Simulation summary

We ran DFT-r2SCAN on tetragonal Pb6ZnSe7 (I4/mmm) and found that its min. optical phonon freq. at Γ (imag. as negative) is -118.7 cm-1. When tetragonal KLiHgTe2 (I-4m2) is calculated with DFT-PBEsol, the formation enthalpy is -0.73 eV per atom. We ran PET-OMat-S (machine-learned potential) on tetragonal Ga2AlNAs2 (I-4m2) (at 5 GPa) and found that its min. optical phonon freq. at Γ (imag. as negative) is 67.78 cm-1. When monoclinic ordered Mg0.5Zn0.25Cd0.25Se (Cm) (+2% biaxial strain in the (010) plane) is calculated with PET-OMAD-S+D3(BJ) (machine-learned potential), the atomic volume is 25.3 A^3/atom. We ran vdW-DF-cx on tetragonal Sn4CdS3Se2 (I4mm) and found that its density of states within about 0.2 eV of the Fermi energy is 0.047 states/eV per atom. When CaClI (C2/m) (+3% uniaxial strain along [001], other dimensions held) is calculated with r²SCAN+D3(BJ), the theoretical minimum direct band gap is 4.602 eV. We ran DFT-PBEsol on hexagonal KH (P63/mmc) and found that its atomic volume is 21.4 A^3/atom. As measured, KH (Fm-3m) has a volume of 23.15 Å³/atom (diffraction). We ran DFT-r2SCAN on Ca4Sn2Se5S (C2) (remark: doubtful) and found that its conduction-band effective mass is 0.16 m_e. We ran DFT-r2SCAN on rhombohedral ordered Mg0.5Cd0.5Se (R3m) (-3.6% uniaxial strain along [0001]) and found that its strain energy is 6.980 meV atom⁻¹ and its applied uniaxial stress (σ > 0 for tension) is -2.129 GPa. We ran CAM-B3LYP on hexagonal RbCuTe (P-6m2) and found that its theoretical minimum direct band gap is 4.169 eV. When LiZnNO4 (I-4) is calculated with M06, the theoretical minimum direct band gap is 7.711 eV. We ran rMS-RPBEl on monoclinic CdAsS2Br (C2/m) (remark: doubtful: it relaxed to a cell whose proportions differ from the given one's by over 8%) and found that its conduction-band effective mass is 0.46 m_e. When triclinic ordered Mg0.5Cd0.5SnPAs (P1) (+3% uniaxial strain along [100], other dimensions held) is calculated with HSEsol (remark: without LO-TO splitting), the highest phonon wavenumber at q = 0 (without LO–TO splitting) is 345 cm-1. We ran DFT (LDA) on monoclinic TiSnSe4 (C2/m) (+2.4% biaxial strain in the (100) plane, other dimensions held) and found that its density of states within about 0.2 eV of the Fermi energy is 0.436 states/eV per atom, its strain energy is 10.71 meV atom⁻¹ and its mean in-plane stress σ_∥ (positive = tensile) is 2.966 GPa. We ran HISS on rhombohedral ordered HgSe0.5Te0.5 (R3m) and found that its atomic volume is 31.7 A^3/atom. When monoclinic Sr4Y3Sc5O16 (Pm) is calculated with SevenNet-l3i5 (machine-learned potential), the SrY2O4–SrSc2O4 mixing energy (Pnma endmembers as reference) is 16.52 meV atom⁻¹.